| Formula | Space group | System | experiment | Method | Remark | Result |
|---|---|---|---|---|---|---|
| C₁₀H₁₀Cl₄N₂Pt | C2/m | external pressure of 6 GPa | - | r²SCAN+rVV10 | - | computed Eg (direct) 1.228 eV |
| cubic perovskite RbCaH₃ | - | +2.4% isotropic strain within the (001) plane | - | GW (G₀W₀@PBE) | - | computed band-gap energy 5.8 eV |
| LuCuO2 | R-3m | - | - | GGA-PBEsol | doubtful | hole effective mass (harmonic mean over directions) 1.383 m₀ |
| SnGe₂SeTe₂ | P3̄m1 | - | - | WC | - | electronic density of states near the Fermi level (within about 0.2 eV) 0.022 states/eV per atom |
| NbNi₂Al | P4/mmm | - | - | GGA-PBEsol | - | electronic density of states near the Fermi level (within about 0.2 eV) 0.683 states/eV per atom; G_Hill 86.74 GPa; Hill-averaged Young's modulus 226.4 GPa; elastic stiffness constant C11 270.2 GPa; elastic stiffness constant C12 147.4 GPa; elastic stiffness constant C13 159.3 GPa |
| BaCaBi | P4/nmm | constrained to the BaCaSb lattice | - | HSE06 | - | electronic density of states near the Fermi level (within about 0.2 eV) 1.474 states/eV per atom; elastic stiffness constant C11 46.86 GPa; elastic stiffness constant C12 24.23 GPa; elastic stiffness constant C13 19.52 GPa; elastic stiffness constant C33 63.29 GPa; elastic stiffness constant C44 -25.05 GPa |
| Zr₃Sb | I4̄ | - | - | r²SCAN | - | E_form -0.6 eV atom⁻¹ |
| Tl₂Ti₂O₇ | C2/m | - | - | DD-r²SCANH | - | computed Eg (direct) 3.786 eV |
| CsNaTlBi | R3m | - | - | MACE-MPA-0 (machine-learned potential) | - | lowest ω_opt(Γ) (< 0 if imaginary) 32.30 cm-1 |
| NiMgAs | F4̄3m | - | - | r²SCAN | - | lowest ω_opt(Γ) (< 0 if imaginary) 170.4 cm-1 |
| Pt₃Ni₃Ge₄ | Cm | external pressure of 10 GPa | - | LDA | - | electronic density of states near the Fermi level (within about 0.2 eV) 0.404 states/eV per atom |
| C₆H₅N₃OS | P2₁ | external pressure of 6 GPa | - | revPBE0 | - | computed band-gap energy 4.0 eV |
| Ba₂SrWS₆ | C2/m | - | - | HSE06 | - | theoretical density 4.609 g cm⁻³; average distance from each atom to its closest neighbor 2.578 Å; unit-cell edge length a 12.19 Å; unit cell dimension b 7.080 Å; lattice constant c 7.398 Å; cell angle beta (conventional cell) 123.5 degrees |
| In₆AsP₅ | P31m | +1.5% [112̄0]/[11̄00] shear strain | - | PET-MAD-S 1.6 (machine-learned potential) | - | strain energy 0.448 meV atom⁻¹; shear component of the stress tensor 0.402 GPa |
| C₂Cl₁₆Si₆ | P1̄ | external pressure of 3 GPa | - | LDA | doubtful | hole effective mass (harmonic mean over directions) 2.601 m₀ |
| TlSeS | P2₁/c | - | - | rev-vdW-DF2 | doubtful: the cell's symmetry or starting geometry may have kept it from a lower structure | shortest S–neighbor distance in the first coordination shell 2.560 Å; longest center-to-vertex distance in the S coordination polyhedron 2.564 Å |
| CaRuPb₂O₆ | R3 | R3 ordering, 43% unlike pairs | - | r²SCAN | - | theoretical density 7.788 g cm⁻³; average distance from each atom to its closest neighbor 2.077 Å; unit-cell edge length a 5.950 Å; lattice constant c 27.19 Å |
| B2 MgO | - | - | - | HSE06 | - | electron band mass 0.30 m₀ |
| MgZn6S7 | R3m | - | - | GGA-PBEsol | - | E_form -0.9 eV atom⁻¹ |
| SnSTe | F4̄3m | - | - | r²SCAN | - | electronic density of states near the Fermi level (within about 0.4 eV) 0.269 states/eV per atom; G_Hill 17.53 GPa; Hill-averaged Young's modulus 45.10 GPa; elastic stiffness constant C11 54.26 GPa; elastic stiffness constant C12 25.69 GPa; elastic stiffness constant C44 20.10 GPa |
| Fe4CoNi15 | P4/mmm | -2% uniaxial strain along [110] | - | SevenNet-l3i5 (machine-learned potential) | - | strain energy 3.439 meV atom⁻¹; uniaxial stress (tension positive) -5.186 GPa |
| Mo₂S₃Te | - | free-standing 2D crystal | - | GAM | - | computed band-gap energy 1.5 eV |
| CuVO₃ | Im3̄ | -3% equibiaxial strain in (001), other strain components zero | - | BEEF-vdW | - | electronic density of states near the Fermi level (within about 0.4 eV) 0.462 states/eV per atom |
| C10H10Br4N2Pt | C2/m | - | - | evGW0@r²SCAN | - | computed band-gap energy 2.8 eV |
| La₃AsS₃ | P2₁/m | uniaxial strain ε = +1.6% along [001] | - | r²SCAN+SOC | - | V/N 29 A^3/atom |
| SnSeTe | C2/m | +1% biaxial strain in the (100) plane, other dimensions held | - | GGA-PBEsol | - | average distance from each atom to its closest neighbor 2.863 Å; shortest Te–neighbor distance in the first coordination shell 2.979 Å; longest center-to-vertex distance in the Te coordination polyhedron 3.281 Å |
| GeSc₂Se₂Te₂ | R3̄m | - | - | SevenNet-l3i5 (machine-learned potential) | - | V/N 30 A^3/atom |
| Fe4PtPd | F-43m | +2% uniaxial strain along [001], other dimensions held | - | r²SCAN+rVV10 | - | magnetic moment 2.0 μ_B/atom |
| SrBaO₄ | C2/m | - | - | GGA-PBEsol | - | transverse acoustic velocity vT in polycrystalline form 2.770 km/s; ΘD (elastic) 373.9 K |
| ZrSi₂ | Cmcm | +2% isotropic strain within the (010) plane | unstrained ZrSi2 (Cmcm): volume 16.79 Å³/atom (diffraction) | PET-MAD-S 1.6 (machine-learned potential) | - | V/N 17 A^3/atom |
| NbRhNi₂ | P4/mmm | - | - | PET-OMat-S (machine-learned potential) | - | E_form -0.3 eV atom⁻¹ |
| La₃Te₄ | R3̄m | constrained to the La₃Se₄ lattice | unstrained La3Te4 (I-43d): bulk modulus 50 GPa (experimental value quoted in Table 1) | rVV10 | - | incompressibility 78 GPa |